Computed values

CaNbNO2 (space group I4cm) was studied in HISS, where its highest zone-centre vibration of the computed cell equals 1003 cm⁻¹.

Within r2SCAN, ordered Si0.5Sn0.5 (space group Pmma) (at 2 GPa) is found to have a longest distance from Si to its first shell of neighbours of 2.575 Å and a change in volume of -2.921 %.

cubic potassium zinc trifluoride (+3% biaxial strain parallel to (001)) was studied in PBEsol, where its volume equals 13.8 Å³/atom. Experimentally, unstrained KZnF3 (Pm-3m) has a volume of 13.29 Å³/atom (diffraction).

Within PBEsol, lanthanum sulfochloride (space group Pnma) is found to have an energy of formation of -2.34 eV/atom.

Within LDA, SrO4 (space group P2/m) is found to have a density of states within about 0.2 eV of the Fermi level of 0.873 states/eV per atom.

Within r2SCAN, nickel digermanide (space group Pnnm) is found to have a density of 7.362 g/cm³, a mean distance to the nearest neighbour of 2.388 Å, a lattice constant a of 5.689 Å, a lattice constant b of 5.785 Å, a lattice constant c of 2.796 Å and a mean distance from the Ni site to its 6 nearest neighbours of 2.396 Å.

Within r2SCAN, TaWMo2N4 (space group P-3m1) (at 3 GPa) is found to have a resistivity from phonons at 300 K (in the basal plane) of 12.17 μΩ cm, a resistivity from phonons at 300 K (along c) of 64.21 μΩ cm, an electron-phonon coupling constant λ of 0.709 and an electrons' mean free path at 300 K of 5.513 nm.

Within r2SCAN+rVV10, Zn2BiSbO6 (space group R-3) is found to have a mean electron mass of 0.35 m_e.

ZnSiN2 (space group I-42d) (at 5 GPa) was studied in r2SCAN, where its lattice constant a equals 4.412 Å, its lattice constant c equals 8.241 Å, its density equals 5.031 g/cm³, its mean distance to the nearest neighbour equals 1.808 Å, its shortest distance from N to its first shell of neighbours equals 1.736 Å and its longest distance from N to its first shell of neighbours equals 1.736 Å.

Within rev-vdW-DF2, MoPt2-type WPt2 (remark: without LO-TO splitting) is found to have a top optical phonon of 189 cm-1.

TiAgZnAl (space group F-43m) was studied in OFR2, where its density of states within about 0.2 eV of the Fermi level equals 0.617 states/eV per atom and its mean Fermi velocity equals 3.010 10⁵ m/s.

Within PBEsol, TaTi2Mo9 (space group Immm) is found to have a bulk modulus of 244 GPa.

Within mBEEF, Mn2FeC6As6 (space group P-31m) is found to have a net moment of 0.67 μB/atom.

Within MACE-MPA-0 (machine-learned potential), MgAgSn (space group P63/mmc) is found to have a lowest optical phonon at the zone centre (negative if imaginary) of -30.84 cm⁻¹.

Within SG4, alpha-VIr (space group Cmmm) (-1.5% uniaxial strain parallel to [100]) (remark: without LO-TO splitting) is found to have a top optical phonon of 352 cm-1.

ordered Mg0.2Cd0.8Se (space group R3m) was studied in HSE06, where its energy of formation equals -0.89 eV/atom.